Calculated properties

Within r2SCAN-L, PdAuIn$_{2}$ in P-3m1 (+1.5% equibiaxial strain in (0001)) is found to have a calculated band gap of 0.0 eV.
SrGa4O7 in C2/c (+0.75% uniaxial strain along [010]) was studied in SCAN0, where its calculated band gap equals 5.3 eV.
K2InBiI4Br2 in P1 was studied in MVS, where its calculated band gap equals 1.8 eV.
Within HSE06, La$_{2}$NbVO$_{8}$ in I-4m2 is found to have a calculated band gap of 5.0 eV.
GaIn$_{6}$N$_{2}$As$_{5}$ in R3m was studied in HSE06, where its calculated band gap equals 0.0 eV.
Within r2SCAN, Co2Sn3 in P-3m1 (on the lattice of Co2In3) is found to have a calculated band gap of 0.0 eV.
Within LDA, LaBiO$_{2}$Te in I4mm is found to have a calculated band gap of 0.9 eV.
When unstrained Ga2Te3 (sphalerite type, F-43m) is measured, the band gap is 1.1 eV. Within HISS, Ga2Te3 in I41md (-0.75% biaxial strain in the (001) plane) is found to have a calculated band gap of 1.9 eV.
In the lab, PbSe (Fm-3m) shows a band gap of 0.27 eV (halite). rock-salt PbSe in Fm-3m was studied in rVV10, where its calculated band gap equals 0.4 eV.
In experiments on unstrained TaIrGe (cubic half-Heusler (LiAlSi-type), F-43m), the band gap is 1.64 eV (ceramic, 300 K, UV-vis diffuse reflectance). half-Heusler TaIrGe (+2% (110) biaxial strain, out-of-plane dimension fixed) was studied in HISS, where its calculated band gap equals 1.9 eV.
AlGe$_{2}$Sb in I-42d (using the GaGe$_{2}$Sb cell parameters) was studied in evGW0@PBEsol, where its calculated band gap equals 0.7 eV.
Within HSE06, TiSi$_{4}$C$_{5}$ in I-4 is found to have a calculated band gap of 2.7 eV.
Within SCAN, AgIBr$_{6}$ in Fm-3m is found to have a calculated band gap of 0.0 eV.
Sr3CoO6 in C2/m was studied in HSE06 (remark: doubtful), where its calculated band gap equals 1.1 eV.
Within LDA, BaCaMg4Sb2Bi2 in Cm is found to have a calculated band gap of 0.8 eV.
Within HISS, Au2CuSn in R3m is found to have a calculated band gap of 0.0 eV.